Within r2SCAN, Ti3C2Si (P63/mmc) is found to have a lattice constant a of 3.067 Å, a lattice constant c of 17.68 Å, a density of 4.511 g/cm³, a mean distance to the nearest neighbour of 2.205 Å, a shortest distance from Si to its first shell of neighbours of 2.697 Å and a longest distance from Si to its first shell of neighbours of 2.697 Å. Measurements on Ti3C2Si (P63/mmc) find a = 3.068 Å and a density of 4.53 g/cm³ (ceramic).
orthorhombic Au2NiCo3Mn2N (#42) (-0.75% biaxial strain in the (001) plane) was studied in HSE06, where its calculated band gap equals 0.00 eV.
tetragonal Bi8AuZnRh2 (#139) was studied in PBEsol+DMFT, where its largest lasting moment of a d shell in the paramagnet equals 0.058 μB, its largest instantaneous moment of a d shell equals 1.131 μB and its mass enhancement of the quasiparticles equals 1.034.
BaZnGa2Ge (I-4m2) was studied in SOGGA, where its formation energy equals -0.41 eV per atom.
trigonal TaSn2Sc3Ca3O14 (#150) was studied in TM (remark: doubtful: it includes the strain energy of another functional's geometry), where its formation energy equals -2.82 eV per atom.
Nb3CoNi2Si3 (P3m1) (+1% biaxial strain in the (0001) plane) was studied in LAK (remark: doubtful: the average over energy may be far from the value at the Fermi level itself, and can even change the other way), where its density of states within about 0.2 eV of the Fermi level equals 0.455 states/eV per atom.
Within HSE06, chalcopyrite magnesium germanium arsenide is found to have a calculated band gap of 1.49 eV.
Within DD-r2SCANH, monoclinic C14H4Se12 (#4) (on the lattice of C14H4S12) is found to have a calculated smallest direct gap of 2.141 eV.
Within MACE-MPA-0 (machine-learned potential), NaCl-type zirconium monosulfide is found to have a volume of 17.9 Å³ per atom. Measurements on ZrS (P4/nmm) find a volume of 19.88 Å³/atom (diffraction).
BaCa2NP (P4/mmm) (at 1.5 GPa) was studied in HSE12s, where its calculated smallest direct gap equals 0.491 eV.
Within r2SCAN+SOC, cubic Cu5La (#216) is found to have a volume of 15.2 Å³ per atom.
Within PET-OMat-S+D3(BJ) (machine-learned potential), CsRb2CdF5 (Immm) (-2.25% biaxial strain in the (100) plane, other dimensions held) is found to have an energy relative to the unstrained cell of 5.839 meV/atom and a mean in-plane stress, positive in tension of -2.073 GPa.
Within GW (G0W0@PBE), hexagonal GaLiC (#194) is found to have a calculated band gap of 1.57 eV.
Within BEEF-vdW, orthorhombic CuCoCa2O4 (#71) (Immm order with 100% unlike pairs) (remark: doubtful: it includes the strain energy of another functional's geometry) is found to have an energy relative to the Cmmm order of 4.991 meV/atom.
trigonal Ti2ZrCa3O9 (#164) was studied in SevenNet-l3i5 (machine-learned potential) (remark: without LO-TO splitting), where its highest zone-center phonon equals 890 cm⁻¹.
orthorhombic In3CdZn2Ba6 (#71) was studied in r2SCAN+SOC (remark: doubtful: it includes the strain energy of another functional's geometry), where its formation energy equals -0.38 eV per atom.
trigonal InWO4 (#164) (-2% biaxial strain in the (10-10) plane) was studied in HSE06, where its lattice constant c equals 7.420 Å, its density equals 5.433 g/cm³, its mean distance to the nearest neighbour equals 1.893 Å, its shortest distance from W to its first shell of neighbours equals 1.736 Å, its longest distance from W to its first shell of neighbours equals 1.793 Å and its strain normal to the (10-10) plane equals 1.330 %.
CeIrCoSi2 (C2) was studied in MACE-MPA-0 (machine-learned potential), where its shear modulus (Hill average) equals 78.16 GPa, its Young's modulus (Hill average) equals 198.4 GPa, its highest zone-centre vibration of the computed cell equals 390.5 cm⁻¹, its energy relative to the I-4m2 order equals -10.70 meV/atom, its Poisson's ratio (Hill average) equals 0.269 and its longitudinal speed of sound in a polycrystal equals 5.195 km/s.
orthorhombic Bi2TeO6 (#41) (-1.5% biaxial strain in the (001) plane) was studied in SevenNet-l3i5 (machine-learned potential), where its volume equals 13.8 Å³ per atom.
Within PBE0, triclinic arsenic(III) sulfide (As2S3) (#2) (+2% biaxial strain in the (001) plane, other dimensions held) is found to have a calculated smallest direct gap of 3.839 eV. As measured, unstrained As2S3 (phase not stated) has a smallest direct gap of 2.9 eV (single crystal, optical absorption and reflectivity).
Within LDA, orthorhombic V2NbSi (#40) is found to have a density of states within about 0.2 eV of the Fermi level of 1.358 states/eV per atom.
Within LDA, orthorhombic CdCu2GeSe2Te2 (#42) is found to have a density of states within about 0.2 eV of the Fermi level of 0.077 states/eV per atom.
Within PBEsol, NaCl3 (R-3m) (-0.5% uniaxial strain along [1-100]) (remark: doubtful) is found to have a lattice constant a of 4.353 Å and a lattice constant c of 21.23 Å.
Within vdW-DF2, rhombohedral fluorine (F) (#166) is found to have a calculated smallest direct gap of 1.742 eV.